Calculated properties

PBEsol predicts that NaInSe2 [R-3m] (+3.6% biaxial strain in the (0001) plane, other dimensions held) has a calculated smallest direct gap of 0.952 eV.

HSE06 gives wurtzite germanium carbide [P63mc] (P = 4.5 GPa) a calculated smallest direct gap of 4.140 eV.

HSE06@PBE gives rutile SnO2 [P42/mnm] (-0.5% uniaxial strain along [001]) a calculated smallest direct gap of 2.759 eV. When SnO2 (P42/mnm) is measured, the band gap is 3.6 eV (n-type).

HSEsol gives TiSiC2 [R3m] (+1.5% biaxial strain parallel to (0001)) a calculated smallest direct gap of 2.267 eV.

GW (G0W0 from PBE) predicts that KYS2 [R-3m] has a calculated smallest direct gap of 4.506 eV.

PBE0@PBE gives zinc-blende ZnSe [F-43m] (-1% biaxial strain in the (001) plane) a calculated smallest direct gap of 3.135 eV. As measured, unstrained ZnSe (zincblende, F-43m) has a band gap of 2.7 eV (298 K).

HSE06@PBE predicts that HfSnSe4 [I-4] (using the HfSnS4 cell parameters) has a calculated smallest direct gap of 2.117 eV.

B3LYP gives ordered GaP0.5As0.5 [P-4m2] (using the In2PAs cell parameters) a calculated smallest direct gap of 0.467 eV. In the lab, GaP0.5As0.5 (alloy, F-43m) shows a smallest direct gap of 2.04 eV (polycrystal, 1e+17 carriers per cm³, 300 K, electroreflectance).

HSE06@PBE gives zinc telluride [F-43m] (+0.5% biaxial strain parallel to (111)) a calculated smallest direct gap of 2.136 eV. In experiments on unstrained ZnTe (F-43m), the band gap is 2.26 eV (298 K).

WC predicts that half-Heusler YNiSb has a calculated smallest direct gap of 1.271 eV.

GW (G0W0 from PBE) predicts that HfPtSi [F-43m] (under biaxial strain of +2.4% in the (001) plane, other dimensions fixed) has a calculated smallest direct gap of 2.177 eV.

LDA predicts that C-type lutetium pyrosilicate has a calculated smallest direct gap of 4.633 eV. When Lu2Si2O7 (C2/m) is measured, the optical gap is 7.15 eV (10 K, exciton peak in synchrotron VUV luminescence excitation).

GFN1-xTB (tight binding) gives w-BN [P63mc] (at 4 GPa) a calculated smallest direct gap of 9.738 eV. As measured, BN (hexagonal (h-BN), P63/mmc) has a smallest direct gap of 6.45 eV (film, doped, 300 K, photocurrent excitation spectroscopy).

PBEsol predicts that InGaN2 [P3m1] has a calculated smallest direct gap of 0.312 eV. As measured, In0.5Ga0.5N (alloy, wurtzite, P63mc) has a band gap of 1.75 eV (film, 295 K, optical absorption).

PBE0 gives SiSn [P63mc] (+1.5% biaxial strain in the (0001) plane) a calculated smallest direct gap of 1.240 eV.

AM05 predicts that Ruddlesden-Popper Ba2ZrO4 has a calculated smallest direct gap of 3.131 eV.

GW (G0W0 from PBEsol) predicts that InBPSb [P3m1] has a calculated smallest direct gap of 1.006 eV.

PBE0@PBE predicts that GaBAs2 [R3m] (+2.4% biaxial strain in the (0001) plane) has a calculated smallest direct gap of 1.460 eV.

LDA predicts that potassium telluride [Fm-3m] (-1% biaxial strain parallel to (001)) has a calculated smallest direct gap of 2.116 eV.

HSE06@PBE gives α-lithium oxide (-3% biaxial strain parallel to (001)) a calculated smallest direct gap of 7.548 eV.

HSE06@PBE predicts that ordered Sn0.5Ge0.5O2 [Cmmm] has a calculated smallest direct gap of 2.761 eV.

MS2 gives zincblende beryllium selenide [F-43m] a calculated smallest direct gap of 5.194 eV. When BeSe (F-43m) is measured, the smallest direct gap is 5.5 eV (zincblende, direct gap at zone centre).

GLLB-SC gives rock-salt CdS [Fm-3m] a calculated smallest direct gap of 2.619 eV. In the lab, CdS (P63mc) shows a band gap of 2.41 eV.

HSE06@PBE predicts that α-LiAlO2 [R-3m] (at 4.5 GPa) has a calculated smallest direct gap of 8.723 eV.